First-principles data

| Formula | Space group | System | Method | Remark | Result | experiment |
|---|---|---|---|---|---|---|
| Sn2GeSi | P-4m2 | - | r2SCAN meta-GGA | - | lattice constant a 4.294 Å; unit cell dimension c 6.061 Å; mass per unit volume 5.026 g/cc; average nearest-neighbor distance 2.620 Å; minimum first-shell coordination distance d$_{min}$ of Sn 2.613 Å; distance from tin to the furthest atom in its first coordination sphere 2.643 Å | - |
| CuKCl$_2$ | R$\bar{3}$m | +1% biaxial strain in the (0001) plane | DFT (PBEsol) | without LO-TO splitting | highest Γ-point phonon frequency 423 cm^-1 | - |
| LuLi$_2$O$_6$I | R$\bar{3}$ | at 8 GPa | HSE06 hybrid DFT | - | calculated direct gap E$_g$,dir 5.551 eV | - |
| AlB$_3$As$_4$ | R3m | at 20 GPa | AM05 | - | calculated band-gap energy 0.00 eV | - |
| Ga$_3$InPAs$_3$ | Amm2 | - | r2SCAN meta-GGA | - | frequency of the lowest Γ-point optical mode (negative values denote imaginary frequencies) 48.53 cm^-1; orientation-averaged phonon thermal conductivity at room temperature 19.83 W m⁻¹ K⁻¹; mean κ$_{lat}$ of the monoisotopic crystal at room temperature 20.03 W m⁻¹ K⁻¹ | - |
| AgAlSnSe4 | I-4 | - | HSE06 hybrid DFT | - | calculated band-gap energy 2.12 eV | AgAlSnSe4 (tetragonal): band gap = 1.85 eV |
| CaLaAl2Si2 | P-3m1 | - | PET-OMAD-S (machine-learned potential) | - | volume per atom 21.9 A^3/atom | - |
| In2O3 | C2/m | +1.5% uniaxial strain along [100] | DFT (PBEsol) | - | volume per atom 12.3 A^3/atom | unstrained In2O3 (R-3c): volume = 12.61 Å³/atom (diffraction) |
| SnMoW | I4/mmm | +1% biaxial strain in the (001) plane | r2SCAN meta-GGA | - | lattice strain perpendicular to the (001) planes -0.725 % | - |
| GeSbTe3 | P21/m | - | DFT-LDA | without LO-TO splitting | highest Γ-point phonon frequency 184 cm^-1 | - |
| PdZnSrGe$_2$ | I$\bar{4}$m2 | - | r2SCAN meta-GGA | - | ρ × λ parallel to the c axis 12.60 10⁻¹⁶ Ω m² | - |
| SnInAu | Pmn2$_1$ | - | LDA (VWN) | - | calculated band-gap energy 0.00 eV | - |
| ZnCd$_2$Se$_3$ | P3m1 | - | HISS+SOC | - | calculated band-gap energy 1.84 eV | ZnCd2Se3 (alloy, P63mc): band gap = 1.99 eV (295 K, photoluminescence) |
| Zn$_2$BeMgS$_4$ | P3m1 | - | r2SCAN meta-GGA | - | static k value 8.0 | - |
| Zn$_3$Mg$_2$Se$_4$Te | R3m | - | SevenNet-0 (machine-learned potential) | - | frequency of the lowest Γ-point optical mode (negative values denote imaginary frequencies) 31.05 cm^-1 | - |
| AlZnCa$_2$ | Cmcm | - | PET-OMAD-S (machine-learned potential) | - | frequency of the lowest Γ-point optical mode (negative values denote imaginary frequencies) 83.11 cm^-1 | - |
| WMoAl2 | Pmmm | - | revTPSS | doubtful | Fermi-surface average of v$_F$ 5.973 10⁵ m/s | - |
| RuNbTa$_2$N$_4$ | Pmm2 | - | r2SCAN meta-GGA | - | mass per unit volume 11.88 g/cc; average nearest-neighbor distance 2.129 Å; lattice constant a 2.952 Å; cell parameter along the b axis 5.723 Å; unit cell dimension c 5.065 Å; average distance from the Ru site to its 6 nearest neighbors 2.296 Å | - |
| GaZr$_2$C | R3m | - | DFT (PBEsol) | - | frequency of the lowest Γ-point optical mode (negative values denote imaginary frequencies) 104.7 cm^-1; basal-plane ρ$_e$-ph at room temperature 20.46 μΩ-cm; c-axis resistivity due to electron-phonon scattering at room temperature 121.3 μΩ-cm; electron-phonon interaction constant lambda 0.417; electron mean free path at room temperature 7.206 nm | - |
| ScMnAsO | P4/nmm | +0.5% biaxial strain in the (001) plane | r2SCAN+rVV10 | - | volume per atom 15.0 A^3/atom | - |
| AlB$_7$N$_8$ | P3m1 | +1% biaxial strain in the (0001) plane | r2SCAN meta-GGA | - | calculated band-gap energy 4.01 eV | - |
| TiSi$_3$C$_4$ | R3m | - | r2SCAN meta-GGA | - | volume per atom 11.0 A^3/atom | - |
| Zn$_3$CdSe$_2$Te$_2$ | Cm | - | TM | - | electron effective mass 0.11 m_e | - |
| In$_2$Cu$_2$SO$_3$ | Cm | - | SevenNet-0 (machine-learned potential) | - | frequency of the lowest Γ-point optical mode (negative values denote imaginary frequencies) 64.79 cm^-1 | - |
| TiSSe | P3m1 | - | AM05 | - | average DOS within approximately ±0.4 eV of the Fermi level 0.512 states/eV per atom | - |
| In$_5$P$_2$As$_2$Sb | Cm | +1.6% uniaxial strain along [100], other dimensions held | HSE06 hybrid DFT | - | calculated direct gap E$_g$,dir 0.306 eV | - |
| AlGa$_4$P$_2$As$_3$ | R3m | - | DFT-LDA | - | electron effective mass 0.06 m_e | - |
| Pd9CdIn2 | P-3m1 | - | DFT (PBEsol) | - | volume per atom 15.6 A^3/atom | - |
| HfZrS3Te | P3m1 | +0.75% biaxial strain in the (0001) plane | rVV10 | - | calculated band-gap energy 0.00 eV | - |
| MgCd2Se3 | Cmc21 | - | PET-OMAD-S (machine-learned potential) | - | frequency of the lowest Γ-point optical mode (negative values denote imaginary frequencies) 32.94 cm^-1 | - |
| Ni$_2$PtCo$_2$ | C2/m | - | r2SCAN meta-GGA | - | frequency of the lowest Γ-point optical mode (negative values denote imaginary frequencies) 144.5 cm^-1 | - |
| palmierite-type strontium orthovanadate | - | -3.6% biaxial strain in the (0001) plane | r2SCAN meta-GGA | doubtful: two programs disagree under PBEsol | frequency of the lowest Γ-point optical mode (negative values denote imaginary frequencies) 28.74 cm^-1 | - |